crystal  space group  system  lab value  theory  remark  result
BaPbZr2O6  Amm2  -1% biaxial strain in the (100) plane  -  PBEsol  -  cell volume per atom 14 Å³ per atom
MoO$_6$W  P4mm  +1.2% biaxial strain in the (001) plane  -  PET-OMat-S (machine-learned potential)  -  cell volume per atom 14 Å³ per atom
HfTeF2  P4/mmm  +1% biaxial strain in the (001) plane  -  PBEsol  -  strain-induced change in total energy 2.920 meV per atom; direction-averaged in-plane stress σ$_{ip}$ (positive for tension) 2.269 GPa
Ag$_2$CrO$_5$Si  P4/nmm  -  -  PBE+U  -  max. atomic spin moment m$_s$ 2.820 μ_B
VSe$_2$ (vanadium diselenide)  P$\bar{3}$m1  -  -  PBE  -  magnetic moment per atom 0.0 Bohr magnetons per atom
akimotoite (magnesium metasilicate)  -  -2% biaxial strain in the (0001) plane  unstrained MgSiO3 (R-3): volume 8.75 Å³/atom (diffraction)  rigid-ion Morse (force field)  -  cell volume per atom 9 Å³ per atom
CrO$_6$PdSr$_3$  C2/c  -  -  PBE+U  -  formation energy from the elements -2.4 eV atom⁻¹
WO$_3$ (tungsten trioxide)  Pm$\bar{3}$m  -  -  r2SCAN  -  isotropic shear modulus μ (Hill approximation) 136.1 GPa; isotropic Young's modulus in the Voigt–Reuss–Hill (VRH) scheme 346.6 GPa; Poisson's ratio (Hill) 0.274; isotropic aggregate V$_P$ 7.913 km s⁻¹; polycrystalline transverse sound velocity 4.417 km s⁻¹
cubic calcium titanate  Pm$\bar{3}$m  -  CaTiO3 (Pnma): volume 11.18 Å³/atom (diffraction)  PBE  -  cell volume per atom 12 Å³ per atom
Cs4Ni3ZnF12  R-3m  -  -  r2SCAN  -  max. atomic spin moment m$_s$ 1.760 μ_B
Ta2NbCo9  P-3m1  at 7.5 GPa  -  PBEsol  -  cell volume per atom 11 Å³ per atom
CdHgTe$_3$Zn  P3m1  -1.2% biaxial strain in the (0001) plane  -  PBEsol  -  strain along the (0001) plane normal 0.932 %
GeSi5N8  Pm  +1% biaxial strain in the (001) plane  -  PBEsol  -  cell volume per atom 11 Å³ per atom
HfZr2NbO8  Pmm2  uniaxial [100] strain of +3%, laterally clamped  -  PBEsol  doubtful  mean density of states in a window of roughly ±0.4 eV centred on E$_F$ 0.253 states/eV per atom
AsLiSiZr  P4/nmm  -  -  SevenNet-l3i5 (machine-learned potential)  -  bulk modulus 89 GPa
MgS$_2$Sn  -  nanosheet  -  PBE  -  formation energy from the elements -0.7 eV atom⁻¹
As$_2$IP  R$\bar{3}$m  at 4.5 GPa  -  PBE  -  mean density of states in a window of roughly ±0.2 eV centred on E$_F$ 0.494 states/eV per atom; average Fermi velocity 8.534 10⁵ m/s
HfSe$_4$Ta  P$\bar{6}$m2  -  -  PBE+D3(BJ)  -  cell volume per atom 23 Å³ per atom
GeSSe  -  sheet, on the lattice of SnSSe  -  HSE06  doubtful  EA 6.1 eV
ScInN2  R-3m  -  -  PBEsol  -  isotropic shear modulus μ (Hill approximation) 110.2 GPa; isotropic Young's modulus in the Voigt–Reuss–Hill (VRH) scheme 278.5 GPa; elastic constant C$_{11}$ 384.6 GPa; elastic constant C$_{12}$ 114.1 GPa; elastic constant C$_{13}$ 102.3 GPa
CdCl$_4$Mg  P2/m  -  -  LDA  -  calculated energy gap 3.5 eV
MoSe$_4$Zr  P$\bar{6}$m2  +2% biaxial strain in the (0001) plane  -  rev-vdW-DF2  -  strain-induced change in total energy 9.276 meV per atom; direction-averaged in-plane stress σ$_{ip}$ (positive for tension) 3.237 GPa
3C-silicon carbide  F$\bar{4}$3m  +3% uniaxial strain along [110]  unstrained SiC (3C, F-43m): static permittivity 10  PBEsol  -  static relative permittivity 11
InS (indium monosulfide)  C2/m  +3% biaxial strain in the (010) plane  unstrained InS (Pnnm): smallest direct gap 2.45 eV (single crystal, 290 K, electroreflectance)  LDA (VWN)  -  calculated direct band gap 0.939 eV
CsCl-type PtZr  -  -  PtZr (Cmcm): band gap 0 eV (a metal, no gap)  r2SCAN  -  calculated energy gap 0.0 eV
NbO$_2$ (niobium dioxide)  -  nanosheet, -0.8% uniaxial strain along a shortest lattice vector  -  PBEsol  -  frequency of the lowest Γ-point optical mode (negative values denote imaginary frequencies) 285.5 cm⁻¹
Ba$_3$Te$_7$Zr$_2$  I4/mmm  -  -  LDA  -  mean density of states in a window of roughly ±0.4 eV centred on E$_F$ 0.224 states/eV per atom
GeZrO3  Pnma  -  -  MACE-MPA-0 (machine-learned potential)  -  frequency of the lowest Γ-point optical mode (negative values denote imaginary frequencies) 54.31 cm⁻¹
C$_2$SiW  P3m1  +0.75% biaxial strain in the (0001) plane  -  PET-OMat-S (machine-learned potential)  -  cell volume per atom 12 Å³ per atom
FePtSe$_2$  P$\bar{3}$m1  -  -  MACE-MPA-0 (machine-learned potential)  without LO-TO splitting  highest-frequency Γ mode without LO–TO splitting 161 cm⁻¹
AsGa$_2$In$_3$P$_4$  R3m  -  -  PBE+D3  -  cell volume per atom 25 Å³ per atom
Li$_2$MnO$_8$V$_3$  R3m  at 4 GPa  -  PBE  -  relative volume variation -2.854 %